With DFT (r2SCAN), we obtain for CdMgSe2 (P3m1, No. 156) (+1.2% shear, axes [11-20] and [1-100]) a mean nearest-neighbour distance of 2.598 Å, a minimum distance from Mg to its nearest neighbors of 2.574 Å and a longest Mg bond length in the first coordination shell of 2.594 Å. Calculations on Sc2FeSn4Ge2 (I4/mmm, No. 139) with DFT-PBEsol yield an atomic volume of 20.8 Å3/atom. Calculations on NaNbWO6 (P-421m) (-0.5% biaxial strain in the (001) plane) with hybrid DFT (HSE06) yield a computed band-gap energy of 3.91 eV. Calculations on Hf6InGaN (P3m1, No. 156) with HISS yield a computed band-gap energy of 0.00 eV. Calculations on Zr3Ir (Pm-3n, No. 223) with MACE-MPA-0 (machine-learned potential) yield an atomic volume of 20.3 Å3/atom. Experiment gives Zr3Ir (I-42m) a volume of 20.59 Å³/atom (diffraction). With PET-OMat-S (machine-learned potential), we obtain for Zr4SiN5 (R-3m) a wavenumber of the lowest-lying optical phonon at the Brillouin zone centre (negative if imaginary) of 95.49 1/cm. Calculations on GeSiO4 (C2221, No. 20) (biaxial ε_∥ = +1.5%, (010) plane) with GLLB-SC yield a computed minimum direct band gap of 7.725 eV. With DFT (r2SCAN), we obtain for MgNiGaO4 (Imma, No. 74) (biaxial ε_∥ = +1%, (100) plane) a lattice constant a of 5.786 Å, a cell length b of 5.964 Å, a c-axis length of 8.103 Å, a density of 5.148 g/cm³, a mean nearest-neighbour distance of 1.901 Å and a minimum distance from Mg to its nearest neighbors of 2.033 Å.